Computed values

HSE06+D3 run on pyrite-type PtP2 finished: calculated band gap = 1.91 eV
HSE06 run on SrSc2Se4 (space group Cmcm) finished: calculated band gap = 1.35 eV
HSE06 run on calcite-type AlBO3 (space group R-3c) finished: calculated band gap = 7.95 eV
HSE06 run on Y2CI2 (space group P-3m1, no. 164) finished: calculated band gap = 1.21 eV
DD-r²SCANH with spin-orbit coupling run on LiAuO2 (space group C2/m, no. 12) finished: calculated band gap = 3.33 eV
r2SCAN run on CaPd3 (space group R-3m, no. 166) finished: calculated band gap = 0.00 eV
DD-r²SCANH with spin-orbit coupling run on MgGa2Se4 (space group I-4, no. 82) finished: calculated band gap = 3.42 eV; vs lab value: band gap = 2.96 eV (defect chalcopyrite-like, tetragonal, powder, 300 K, UV-Vis-NIR diffuse reflectance)
r2SCAN run on Ba2RhAg (space group Amm2, no. 38) finished: calculated band gap = 0.00 eV
vdW-DF3-opt2 run on HgNb2Te4 (space group P3m1) finished: calculated band gap = 0.00 eV
HSE06 run on CdCl2 (space group I41/amd, no. 141) finished: calculated band gap = 4.43 eV; vs lab value: CdCl2 (phase not stated): band gap = 6.7 eV (35 K, approximate, onset of interband transition above exciton peak, reflectance)
r2SCAN run on glaserite K1.5Na0.5SO4 finished: calculated band gap = 6.37 eV
r²SCAN+rVV10 run on rhombohedral Al4C3 (space group R-3m, no. 166) finished: calculated band gap = 1.68 eV; vs lab value: band gap = 2.0 eV (approximate value)